Computed values

[DD-r2SCANH] CuPbAsO4 (P-1), +1.5% biaxial strain in the (001) plane, other dimensions held: theoretical energy band gap = 4.10 eV
[HSE06] rhombohedral GaHf₂C (R3̄m, #166), -0.75% [112̄0] uniaxial strain: theoretical energy band gap = 0.00 eV
[SCAN] orthorhombic AlMo₂Ru (Ama2, #40): theoretical energy band gap = 0.00 eV
[PBEsol+SOC] CrMn2Si (Fm-3m): theoretical energy band gap = 0.00 eV
[r2SCAN] tetragonal Cu₂Ta₃ZrHf₂ (I4mm, #107): theoretical energy band gap = 0.00 eV
[r2SCAN] Cd2HfSnO6 (R3), -3% biaxial strain in the (0001) plane: theoretical energy band gap = 2.75 eV
[HSE12] MgCd3O4 (P-43m), -1.5% uniaxial strain along [110]: theoretical energy band gap = 2.25 eV
[r2SCAN] ZnHfSb (P4/nmm): theoretical energy band gap = 0.00 eV
[r2SCAN+rVV10] InSe (C2/m), -1.5% biaxial strain in the (100) plane (remark: doubtful: it relaxed to a cell whose proportions differ from the given one's by over 8%): theoretical energy band gap = 1.08 eV; vs measured: unstrained InSe (layered): band gap 1.29 eV (indirect)
[r2SCANh] orthorhombic Al₂ScN₃ (Immm, #71): theoretical energy band gap = 2.56 eV
[HSE06] rhombohedral HgBe₃S₃Se (R3m, #160): theoretical energy band gap = 1.13 eV
[PBEsol] tetragonal ordered Ga₀.₅Al₀.₅N (P4/mmm, #123), -1.5% [100] uniaxial strain: theoretical energy band gap = 1.03 eV
[HSE06] tetragonal CoIrW₂ (I4/mmm, #139): theoretical energy band gap = 0.00 eV
[M06] rhombohedral NaYSTe (R3m, #160): theoretical energy band gap = 2.75 eV
[HSE06] K2LiScI5Br (Cm): theoretical energy band gap = 3.44 eV
[PBEsol] monoclinic NbTa₂AsP₂ (Cc, #9): theoretical energy band gap = 0.00 eV
[DD-r2SCANH] monoclinic GaSc₃Ca₂Te₈ (Pm, #6): theoretical energy band gap = 1.68 eV
[PBEsol] triclinic Ga₂AlZn₉ (P1̄, #2): theoretical energy band gap = 0.00 eV
[r2SCANh] rhombohedral NaAsS₂ (R3̄m, #166), at the lattice parameters of NaAsSe₂: theoretical energy band gap = 1.53 eV; vs measured: unstrained NaAsS2 (P21/c): band gap 2.23 eV
[HSE06] tetragonal PdSc₃O (I4/mcm, #140): theoretical energy band gap = 0.00 eV
[OFR2] tetragonal RhCs₂ClBr₅ (I4mm, #107): theoretical energy band gap = 0.00 eV
[HSE06] cubic PdLi₂Sb (F4̄3m, #216): theoretical energy band gap = 0.00 eV
[B3LYP] cubic Be₃MgTe₄ (P4̄3m, #215): theoretical energy band gap = 3.45 eV
[PBEsol] rhombohedral In₃BPSb₃ (R3m, #160), at the lattice parameters of In₃BAsSb₃: theoretical energy band gap = 0.00 eV
[HSE06+D3(BJ)] AlBiSe (P21/m): theoretical energy band gap = 0.75 eV
[HSE06] cubic Si₄C₃Ge (P4̄3m, #215), (001)-plane biaxial strain: +1%, cell clamped out of plane: theoretical energy band gap = 0.00 eV
[AM05] Ni3In (P63/mmc), +1.5% biaxial strain in the (11-20) plane: theoretical energy band gap = 0.00 eV; vs measured: unstrained Ni3In (P63/mmc): band gap 0 eV (a metal, no gap)
[optB86b-vdW] chalcopyrite beryllium silicon nitride: theoretical energy band gap = 3.64 eV
[HISS] orthorhombic MoTiSi₄C₆ (Pmm2, #25): theoretical energy band gap = 0.00 eV
[vdW-DF3-opt1] orthorhombic Sc₅SbBi₄ (Immm, #71): theoretical energy band gap = 0.00 eV
[TPSSh] monoclinic GaInSc₄N₆ (P2/m, #10): theoretical energy band gap = 1.64 eV
[r2SCAN0] tetragonal ordered Sr₀.₅Ca₀.₅O (P4/mmm, #123): theoretical energy band gap = 6.02 eV